First-principles data

Calculations on In2AlNSb2 (space group P3m1, no. 156) with MACE-MPA-0 (machine-learned potential) yield a mean atomic volume of 27 Å3/atom. With PBE, we obtain for RbKCl2 (space group P4/mmm) (-0.8% uniaxial strain along [001]) a mean atomic volume of 30 Å3/atom. Calculations on K2ClBr (space group P4/mmm) (at 3 GPa) with RPBE yield a mean atomic volume of 33 Å3/atom. In the lab, Si (Fd-3m) shows a volume of 20.02 Å³/atom (298 K, diffraction). Calculations on hexagonal diamond elemental silicon (space group P6_3/mmc, no. 194) with SCC-DFTB (tight binding) yield a mean atomic volume of 20 Å3/atom.